Computed values

Q: What does PBE+U give for Ba2 Er1 O6 V1 in Fm-3m?
A: The volume is 14 Å³ per atom.

Task: estimate the r2SCAN+rVV10 result for C4 Ge1 Si3 in Pmm2 (at 1 GPa).
Answer: volume 11 Å³ per atom

Q: What does DFT (PBEsol) give for rubidium silicofluoride in Fm-3m?
A: The volume is 16 Å³ per atom.

Task: estimate the SevenNet-0 (machine-learned potential) result for Bi1 Cl1 Mn1 S2 in C2/m (+1% biaxial strain in the (001) plane).
Answer: volume 23 Å³ per atom
As measured, unstrained Bi1 Cl1 Mn1 S2 (Pnma) has a volume of 22.68 Å³/atom (diffraction).

Q: What does DFT (PBEsol) give for Sn3 Te8 Zr1 in R-3m?
A: The volume is 31 Å³ per atom.

Q: What does DFT-LDA give for cubic indium mononitride?
A: The volume is 15 Å³ per atom.
Experiment gives InN (P63mc) a volume of 15.39 Å³/atom (diffraction).

Q: What does DFT (PBEsol) give for rock-salt HfN in Fm-3m?
A: The volume is 11 Å³ per atom.
As measured, it has a volume of 11.53 Å³/atom (diffraction).

Task: estimate the MACE-MPA-0 (machine-learned potential) result for copper(I) orthovanadate in I-42m (+2% uniaxial strain along [100]).
Answer: volume 12 Å³ per atom